{"formula": "PtSe4", "sg": "P21/c", "xc": "r2SCAN+D3(BJ)", "cell volume per atom [Å³/atom]": 22.7}
{"formula": "Ca2HfO4 (calcium hafnium oxide)", "sg": "Pbam", "case": "(100) surface, thickness t = 8.5 Å", "xc": "r²SCAN", "EA [eV]": 3.13}
{"formula": "intermetallic EuZnIn", "sg": "Imm2", "xc": "HSE", "total magnetic moment per atom [μB per atom]": 2.40, "expt.": "EuZnIn (alloy, Imma): saturation moment per atom = 2.333 μB (in a saturating field, 5 K, magnetisation)"}
{"formula": "HfZr2TiSe8 (hafnium zirconium titanium selenide)", "sg": "C2/m", "xc": "r2SCAN+D3(BJ)", "calculated E_g [eV]": 0.26}